Compound; Symmetry; Case; Method; Remark; Result; expt.
alumotantite (aluminum tantalate); -; -; DFT-r2SCAN; -; K0 265 GPa; -
Cs₁₂Pb₁₁MgBr₂₄Cl₁₂; C2/m; -; HSEsol; -; "density 4.85 g/cc; formation energy with respect to competing phases 17 meV per atom"; -
Zr₃GaO; Pnma; -; r2SCAN+rVV10; -; "shear modulus μ 78 GPa; Young's modulus E 199 GPa"; -
Sc₅Ga₆; Cmmm; -; DFT-r2SCAN; -; E_f -0.65 eV atom⁻¹; -
La₃ZnN; Pnma; (120) face; DFT-r2SCAN; -; work function Φ 2.45 eV; -
Fe₃NiP₂; Pmc2₁; (010) face; PET-MAD; -; MLIP molecular adsorption energy of H₂O (MLIP-relaxed structures) -0.75 eV; -
Hf7WO16; P1; (001) surface; DFT-r2SCAN; may be polar; surface energy γ 1.47 J/m²; -
CeVO3; Pnma; (121) surface; DFT-r2SCAN; on (121), next to Ce and V; E_ads(dissociated H₂, adjacent fragments, r2SCAN) 0.46 eV; -
Cd₃Zn₂TeSe₄; Imm2; -; G0W0 with spin-orbit coupling; -; calculated electronic band gap 1.49 eV; -
alpha-domeykite (tricopper arsenide); -; -; DFT-PBEsol; -; "shear modulus μ 42 GPa; Young's modulus E 113 GPa"; -
Ni₂TiTe₃; P2₁/m; -; r2SCAN+rVV10; -; mean atomic volume 22.6 A^3/atom; -
clinopyroxene NaScGe₂O₆; -; -; DFT-r2SCAN; -; mean atomic volume 12.4 A^3/atom; volume = 12.38 Å³/atom (293 K, diffraction)
Li₃LaAs₂; P3̄m1; (011̄3) face; DFT-r2SCAN; -; surface energy γ 0.72 J/m²; -
Ge3As2Te6; R-3m; -; r2SCAN+D4; -; "shear modulus μ 27 GPa; Young's modulus E 66 GPa"; -
antiperovskite Co₃GaN; -; -; DFT-r2SCAN; -; magnetic moment 0.65 μ_B/atom; -
corundum-type Mg₄Ta₂O₉; -; -; a learned potential, on slabs that it relaxed and DFT didn't; -; "area-weighted surface energy of the Wulff shape (MLIP-relaxed slabs, no DFT relaxation) 1.39 J/m²; surface area share of the dominant form in the equilibrium morphology (slabs relaxed by ML potential, not DFT) 45 %; flatness of the equilibrium crystal shape from slabs relaxed with a machine-learning potential rather than DFT 1.044; Wulff shape elongation (MLIP-relaxed slabs, no DFT relaxation) 1; sphericity Ψ of the Wulff construction from slabs optimized with a machine-learned interatomic potential and not with DFT 0.92"; -
DyNiZn; P6̄2m; -; DFT-r2SCAN; -; mean atomic volume 17.4 A^3/atom; -
Sc₅TaC₄; Cm; -; r2SCAN+rVV10; -; magnetic moment 0.07 μ_B/atom; -
RbYBr₄; C2/c; -; G0W0 with the Bethe-Salpeter equation (from r2SCAN); -; "calculated G0W0+BSE optical gap 5.31 eV; G0W0-BSE energy of the first direct exciton 5.38 eV; calculated exciton binding energy included in the optical gap 1.70 eV"; -
Sr₇Cu₈PdO₁₆; C2/m; -; DFT-HSE06; the magnetic order is undecided; "maximum local magnetic moment 1.32 μ_B; volume magnetization μ0M 0.06 T; energy of the lowest non-ferromagnetic order relative to the ferromagnetic state -162 meV per magnetic atom"; -
copper vanadium telluride; P4̄3m; -; DFT-HSE06; -; "calculated smallest direct gap 1.40 eV; density 5.85 g/cc; formation energy with respect to competing phases 57 meV per atom"; -
MgCd3Te4; Amm2; (124) surface; r2SCAN+rVV10; -; surface energy γ 0.40 J/m²; -
In2GeSiSe6; P31m; -; G0W0 with spin-orbit coupling; -; calculated electronic band gap 1.73 eV; -
ZnIn₂GeN₄; I4̄2m; point defect Liᵢ; DFT-r2SCAN; may include the filling of a band; "interstitial lithium binding energy 0.25 eV; voltage on addition of one Li atom 0.25 V"; -
Bi3Sb; R3m; -; r2SCAN+D4; -; magnetic moment 0.00 μ_B/atom; -
Na₄Ge₂Te₅; P1̄; -; r2SCAN+rVV10; -; E_f -0.71 eV atom⁻¹; -
Mg₇MoO₄(O₂)₆; P1; -; DFT-r2SCAN; -; mean atomic volume 9.8 A^3/atom; -
CaNd₅In₃; P6̄2m; -; DFT-r2SCAN; -; "shear modulus μ 25 GPa; Young's modulus E 64 GPa"; -
O3-NaScO₂; R3̄m; -; DFT-HSE06; -; calculated smallest direct gap 6.54 eV; -
Pb₅Bi₂S₈; C2/m; -; G0W0 from r2SCAN (with r2SCAN's spin-orbit coupling added); -; "smallest direct bandgap in single-shot GW (G₀W₀) with spin–orbit effects 0.64 eV; calculated offset of the smallest direct gap above the band gap in G0W0 with SOC 0.00 eV"; -
beta′-MoO3; P21/c; -; r2SCAN+U+rVV10; -; E_f -1.88 eV atom⁻¹; MoO3 (Pnma): formation enthalpy = -770 kJ/mol, or -2 eV/atom (298 K)
AgGeSiP3; Cm; start: HSE06; G0W0 from HSE06; -; "min. Eg^dir (G0W0, HSE06 start) 0.57 eV; minimum direct gap minus fundamental gap (G0W0 on HSE06) 0.06 eV"; -